{"formula": "LaInZnTeSe₂", "sg": "Pm", "xc": "GGA-PBEsol", "harmonic mean of the directional hole effective masses [m0]": 0.725, "isotropic shear modulus μ (Hill approximation) [GPa]": 15.09, "aggregate Young's modulus Y (VRH) [GPa]": 37.65, "largest normal-mode wavenumber at the simulation cell's Brillouin-zone center [cm^-1]": 206.3, "excess enthalpy over a mechanical mixture of P21/m LaInZnTe₃ and P21/m LaInZnSe₃ [meV atom⁻¹]": -1.321, "Poisson's ratio (Voigt–Reuss–Hill average)": 0.248}
{"formula": "CdSnSeTe", "sg": "R3m", "xc": "r2SCAN+D3(BJ)", "enthalpy of formation [eV atom⁻¹]": -0.26}
{"formula": "LaSe₂", "sg": "Immm", "xc": "HSE06", "theoretical band-gap energy [eV]": 1.89, "expt.": "LaSe2 (P21/c): band gap = 1.06 eV (film, optical transmission)"}
{"formula": "CdZn₃S₃Te", "sg": "Imm2", "xc": "HSE06", "enthalpy of formation [eV atom⁻¹]": -0.76}
{"formula": "VPd₂NiGe₂(001) surface", "sg": "P-4m2", "case": "thickness t = 19.9 Å", "xc": "optB88-vdW", "theoretical band-gap energy [eV]": 0.00}
{"formula": "LaYGa₂(110) surface", "sg": "P4/mmm", "case": "thickness t = 15.3 Å", "xc": "optB88-vdW", "remark": "doubtful: it includes the strain energy of another functional's geometry", "surface formation energy [J/m^2]": 1.06}
{"formula": "GaP", "sg": "R-3m", "case": "neutral missing P atom (v_P), 28-atom cell, P-rich growth conditions", "xc": "PBEsol+D3(BJ)", "remark": "doubtful: it includes the strain energy of another functional's geometry", "formation energy E_f [eV]": 2.66}
{"formula": "RuAl2", "sg": "I4/mmm", "case": "As substituting for Ru, 1 in 9", "xc": "HSE06", "remark": "doubtful: it includes the strain energy of another functional's geometry", "substitutional energy [eV]": 5.09}
{"formula": "Sc5As3", "sg": "P63/mcm", "case": "neutral As interstitial, 32-atom cell, As-rich", "xc": "AM05", "remark": "doubtful: it includes the strain energy of another functional's geometry", "formation energy E_f [eV]": -1.60}
{"formula": "Nb₂Cr₃Co", "sg": "R-3m", "case": "neutral antisite Co on the Nb sublattice (Co_Nb), 24 atoms per supercell", "xc": "TM", "DOS near EF (about ±0.4 eV) [states/eV per atom]": 1.164, "spin polarization around the Fermi energy [%]": -2.08, "net spin magnetic moment per cell [μB]": 7.377, "maximum local spin moment [μB]": 1.360}
{"formula": "Ag₄CuIn(010) surface", "sg": "Amm2", "case": "thickness t = 4.4 Å", "xc": "GGA-PBEsol", "theoretical band-gap energy [eV]": 0.00}
{"formula": "Fr₂HgF₂Cl₂(100) surface", "sg": "I4/mmm", "case": "thickness t = 9.9 Å", "xc": "HSE06", "ionization potential (IP) [eV]": 6.43}
{"formula": "Ta₃VN₄(11-20) surface", "sg": "P-6m2", "case": "thickness t = 7.2 Å", "xc": "r2SCAN+D3(BJ)", "remark": "doubtful", "magnetic moment [μB per atom]": 0.05}
{"formula": "PuBr3", "sg": "Cmcm", "case": "sheet, 1 layer", "xc": "HSE06+D3(BJ)", "ionization potential (IP) [eV]": 7.16}
{"formula": "anti-ReO3-type Na₃N", "xc": "r²SCAN", "DOS near EF (about ±0.4 eV) [states/eV per atom]": 0.647}
{"formula": "Sc2HfPd3Ge3", "sg": "Amm2", "case": "neutral Ge-on-Sc antisite, 36-atom cell, from the pure elements", "xc": "r²SCAN", "formation energy E_f [eV]": 3.57}
{"formula": "YPdCd", "sg": "P-62m", "xc": "r²SCAN", "calculated density [g/cm^3]": 7.870, "avg. NN distance rNN [Å]": 2.871, "a-axis lattice constant [Å]": 7.559, "c-axis lattice parameter [Å]": 3.937, "average distance between Cd and its 4 nearest neighbours [Å]": 2.809, "expt.": "a = 7.56 Å (Guinier powder X-ray diffraction)"}
{"formula": "Nb₄SiBi₂", "case": "slab model of the (100) surface, slab thickness of about 10 Å, indexed in the ordered cell, Nb atoms nearest the surface replaced with Ti", "xc": "GGA-PBEsol", "DOS near EF (about ±0.2 eV) [states/eV per atom]": 0.770}
{"formula": "CsThS₂F(100) surface", "sg": "P2₁/m", "case": "thickness t = 7.9 Å", "xc": "HSE06", "theoretical band-gap energy [eV]": 4.03}
{"formula": "HfS2Br2", "sg": "C2/m", "case": "sheet, 1 layer", "xc": "rev-vdW-DF2", "electron affinity [eV]": 4.44}
{"formula": "Zr₂AuC", "sg": "Cmcm", "xc": "GGA-PBEsol", "V/N [Å³/atom]": 16.2}
{"formula": "Ta₂Fe₃Ga(10-10) surface", "sg": "P6₃/mmc", "case": "thickness t = 12.5 Å", "xc": "SevenNet-l3i5 (machine-learned potential)", "surface formation energy [J/m^2]": 2.22}
{"formula": "TiRhCoZn", "sg": "F-43m", "case": "neutral missing Ti atom (v_Ti), 32-atom cell, chemical potentials of the pure elements", "xc": "r²SCAN", "formation energy E_f [eV]": 4.29}
{"formula": "SrAgBiSe3", "sg": "P21/m", "case": "(010) surface, 10.4 Å film", "xc": "HISS+SOC", "electron affinity [eV]": 4.13}
{"formula": "NpRh₂Ge₂", "sg": "I4/mmm", "xc": "HSE06", "magnetic moment [μB per atom]": 0.87}
{"formula": "Zr₃Fe", "sg": "Cmcm", "xc": "r²SCAN", "a-axis lattice constant [Å]": 3.252, "b [Å]": 10.93, "c-axis lattice parameter [Å]": 8.978, "expt.": "a = 3.322, b = 10.973, c = 8.822 Å (polycrystal, powder XRD, on the paper's own axes)"}
{"formula": "B5N3P2", "sg": "Imm2", "case": "neutral B vacancy (next to 3 N), 70-atom cell, from the pure elements", "xc": "GGA-PBEsol", "remark": "doubtful: the cell isn't fully relaxed", "formation energy E_f [eV]": 2.27}
{"formula": "WMoS₂Se₂", "sg": "P2/m", "case": "free-standing 2D crystal, 3 monolayers", "xc": "r2SCAN+D3(BJ)", "cleaving energy [J/m^2]": 0.49}
{"formula": "YGaF₆", "sg": "Fm-3m", "case": "Lu dopant on an Y site (Lu_Y), site fraction 1/8", "xc": "HISS", "theoretical largest Eg near the Fermi energy [eV]": 10.22, "theoretical E_LUMO − E_HOMO [eV]": 10.22}
{"formula": "Mg₄Cd₄S₂AsTe₅", "sg": "C2", "case": "pair in the far arrangement", "xc": "r2SCANh", "theoretical largest Eg near the Fermi energy [eV]": 1.139, "theoretical E_LUMO − E_HOMO [eV]": 0.596, "net spin magnetic moment per cell [μB]": 1.994, "maximum local spin moment [μB]": 0.337}
{"formula": "CaBi₂ZrO₆", "sg": "R3", "case": "Cd dopant on a Bi site (Cd_Bi) (site 2 of 2), site fraction 1/8", "xc": "GGA-PBEsol", "net spin magnetic moment per cell [μB]": 1, "maximum local spin moment [μB]": 0.076}
{"formula": "Hf₄GaSnN₂", "sg": "P-6m2", "case": "Ta dopant on a Hf site (Ta_Hf) (site 2 of 2), site fraction 1/16", "xc": "optPBE-vdW", "substitutional energy [eV]": 1.14}